First-principles data

| Formula | Space group | System | Theory | Remark | Result | experiment |
|---|---|---|---|---|---|---|
| MgBeZn4S6 | Cm, monoclinic | - | hybrid DFT (HSE06) | - | calculated electronic band gap 3.86 eV | - |
| NiAuCu3In | P-6m2, hexagonal | - | DFT (LDA) | doubtful: it includes the strain energy of another functional's geometry | ΔH_f 0.04 eV/atom | - |
| UGe2 | Cmmm | - | DFT (LDA) | - | calculated electronic band gap 0.00 eV | band gap 0 eV (a metal, no gap) |
| BaPd4O8 | R-3m, rhombohedral | - | DFT (r2SCAN) | doubtful: a missing or small moment may come from starting with too little spin, or none | density of states within about 0.4 eV of the Fermi energy 0.812 states/eV per atom | - |
| manganese(II) hexafluorotitanate | Fm-3m, cubic | - | optB88-vdW | doubtful: it includes the strain energy of another functional's geometry | ΔH_f -3.26 eV/atom | - |
| HfTaSnTe6 | P3m1, trigonal | +1% strain applied along the [11-20] axis | r2SCAN+D3(BJ) | - | ⟨ε_⊥⟩ -0.270 % | - |
| VAu4 | C2/m, monoclinic | [010]–[100] shear strain: +3.6% | PBEsol+DMFT | - | calculated electronic band gap 0.00 eV | - |
| TaIrCo4 | F-43m | - | optB88-vdW | - | average volume per atom 12.3 A^3/atom | - |
| MgGaInSe2STe | P1 | - | DFT (PBEsol) | - | calculated electronic band gap 1.28 eV | - |
| Hf3Ta2TiN6 | P3m1, trigonal | - | DFT (PBEsol) | - | density of states within about 0.4 eV of the Fermi energy 0.274 states/eV per atom | - |
| Zr8Ni | I4/mmm, tetragonal | - | EAM (force field) | doubtful: it relaxed to a cell whose proportions differ from the given one's by over 8% | incompressibility 106 GPa | - |
| CH4N2Te | P21212, orthorhombic | at p = 0.5 GPa | r2SCAN+D3(BJ) | - | lattice constant b 8.003 Å; length of lattice vector c 6.072 Å; calculated density 2.694 g/cm^3; average nearest-neighbour interatomic distance 1.188 Å; average first-shell bond length around the Te site 2.077 Å | - |
| ordered Sc4.5Al1.5N | P-3m1, trigonal | - | MACE-MPA-0 (machine-learned potential) | - | C44 50.97 GPa; Poisson's ratio ν_H in the Hill approximation 0.204; longitudinal acoustic velocity (polycrystalline average) 6.987 km s⁻¹; v_t (polycrystal) 4.262 km s⁻¹; elastic-constant Debye temperature T_D 527.4 K | - |
| Ru5Rh | C2/m, monoclinic | under biaxial strain of -1.2% in the (001) plane | hybrid DFT (HSE06) | - | density of states within about 0.4 eV of the Fermi energy 0.684 states/eV per atom | - |
| CsRbNaAs | P63mc, hexagonal | - | hybrid DFT (HSE06) | - | electron effective mass 0.15 m0 | - |
| Na3Sc3Ga2N6 | P-6, hexagonal | - | DFT (PBEsol) | - | average volume per atom 13.2 A^3/atom | - |
| TmTlTe2 | R-3m | - | DFT (PBEsol) | not the ground state | average volume per atom 32.4 A^3/atom | - |
| C8H19AlCl2N2 | P21, monoclinic | - | rev-vdW-DF2 | - | electron effective mass 1.08 m0 | - |
| ScVNO | P4/mmm, tetragonal | keeping the LuVNO lattice | TPSS | - | largest single-site spin moment (m_max) 2.256 μB | - |
| Re3Pt5 | Cmmm | - | SevenNet-0 (machine-learned potential) | - | arithmetic mean of the Voigt and Reuss shear moduli 43.40 GPa; Hill-averaged Young's modulus 124.3 GPa; highest phonon frequency at q = 0 for the cell used in the calculation 151.4 cm^-1; Poisson's ratio ν_H in the Hill approximation 0.432; longitudinal acoustic velocity (polycrystalline average) 4.159 km s⁻¹; v_t (polycrystal) 1.434 km s⁻¹ | - |
| silicon monotelluride | Cmc21, orthorhombic | +0.75% strain applied along the [001] axis | r2SCAN+rVV10 | - | electron effective mass 0.23 m0 | - |
| LaTi2BiO6 | I4mm, tetragonal | - | DFT (r2SCAN) | - | spin polarization around the Fermi energy 57.34 %; largest single-site spin moment (m_max) 0.493 μB | - |
| BaLuAgS3 | Cmcm, orthorhombic | under biaxial strain of +0.5% in the (001) plane | DFT (r2SCAN) | - | average volume per atom 24.0 A^3/atom | - |
| Y2PtZn | P4/mmm, tetragonal | keeping the Y2NiZn lattice | DFT (PBEsol) | - | elastic-constant Debye temperature T_D 273.5 K | - |